Computed values

Task: estimate the DFT-PBE result for CrNiP8 (P-31c).
Answer: energy of formation -0.24 eV per atom

Task: estimate the r2SCANh result for ZrS2 (P21/c).
Answer: computed smallest direct gap 1.739 eV

Task: estimate the rigid-ion Morse (force field) result for LiNbO3-type NiTiO3 (-2% biaxial strain parallel to (0001)).
Answer: volume 9.9 Å³ per atom
Experimentally, unstrained NiTiO3 (R-3) has a volume of 10.08 Å³/atom (diffraction).

Q: What does DFT-PBE give for Ta3VPt9Cu3 (P-6m2)?
A: The lattice constant a is 5.557 Å and the lattice constant c is 9.182 Å.

Task: estimate the r2SCAN+D3(BJ) result for BiSbSe2Te (R3m) (+0.75% biaxial strain in the (0001) plane).
Answer: computed band gap 0.75 eV
When unstrained BiSbSe2Te (alloy, R-3m) is measured, the band gap is 0.26 eV (5 K, onset of infrared transmittance).

Task: estimate the DFT (r2SCAN) result for L12 Fe3Al (Pm-3m).
Answer: net moment 1.79 μB per atom
Experimentally, Fe3Al (Fm-3m) has a saturation moment per atom of 1.3 μB.

Task: estimate the DFT-PBEsol result for WZ InP (uniaxial strain ∥ [0001]: +1.5%).
Answer: hole mass (harmonic mean over directions) 0.133 m_e, energy relative to the unstrained cell 1.815 meV/atom and uniaxial stress, positive in tension 1.715 GPa
Experiment gives InP (P63mc) a hole mass of 0.81 m_e (nanostructure, along c, magneto-photoluminescence up to 29 T).

Task: estimate the DFT-PBE result for Ge2SiN4 (Cc) (remark: doubtful: it includes the strain energy of another functional's geometry).
Answer: energy of formation -0.24 eV per atom

Q: What does revTPSS give for β-Zr (Im-3m)?
A: The volume is 22.3 Å³ per atom.
In experiments on it, the volume is 23.72 Å³/atom (diffraction).

Q: What does HSE03 give for an isolated sheet of TiSnS4?
A: The computed band gap is 0.58 eV.

Task: estimate the DFT (r2SCAN) result for Rb5CuSe3 (P-62m) (+3% biaxial strain parallel to (11-20)).
Answer: volume 41.3 Å³ per atom

Q: What does DFT (LDA) give for ordered ScGa0.5Al0.5O3 (Cm) (using the In2GaAlO6 cell parameters) (remark: doubtful)?
A: The hole mass (harmonic mean over directions) is 2.626 m_e.

Q: What does DFT (LDA) give for ordered InP0.5As0.5 (Cm) (under uniaxial strain of +2% in the [100] direction, other dimensions fixed)?
A: The energy relative to the unstrained cell is 3.590 meV/atom and the uniaxial stress, positive in tension is 2.170 GPa.

Task: estimate the PET-MAD-S 1.6+D3(BJ) (machine-learned potential) result for ordered In0.75Ga0.25Te0.25Se0.75 (P3m1).
Answer: volume 29.6 Å³ per atom

Q: What does DFT-PBEsol give for Ba2FeVO6 (Pmm2) (uniaxial strain ∥ [100]: -1.6%)?
A: The volume is 12.4 Å³ per atom.

Q: What does PW91 give for beta-MnO2 (-1.2% biaxial strain parallel to (001))?
A: The density of states at the Fermi level is 0.248 states/eV per atom and the largest spin moment on one atom is 2.362 μB.
When unstrained MnO2 (P42/mnm) is measured, the ordered moment is 2.34 μB (for Mn).

Task: estimate the PBEsol+D3 result for BeSe (P63/mmc).
Answer: bulk modulus 96 GPa
Experiment gives BeSe (zincblende, F-43m) a bulk modulus of 92 GPa.

Task: estimate the LAK result for 2H delafossite InCuO2 (pressure: 3 GPa) (remark: doubtful).
Answer: hole mass (harmonic mean over directions) 2.992 m_e

Task: estimate the DFT-PBEsol result for LaCrGe3 (P63/mmc) (+1.5% biaxial strain parallel to (10-10)).
Answer: net moment 0.25 μB per atom
In the lab, unstrained LaCrGe3 (hexagonal, P63/mmc) shows a saturation moment per atom of 0.25 μB.

Q: What does DFT-PBEsol give for BaBi2HfO6 (R32)?
A: The hole mass (harmonic mean over directions) is 0.482 m_e.

Task: estimate the PET-OMAD-S (machine-learned potential) result for BeB12C2 (R-3m).
Answer: energy of formation -0.04 eV per atom

Task: estimate the optB86b-vdW result for PdSe2 (Pa-3).
Answer: density of states within about 0.4 eV of the Fermi level 0.584 states/eV per atom

Task: estimate the PW91 result for SrLaGaO4 (I4mm).
Answer: computed smallest direct gap 3.600 eV

Q: What does DFT-PBE give for GaYN2 (Cm)?
A: The volume is 14.3 Å³ per atom.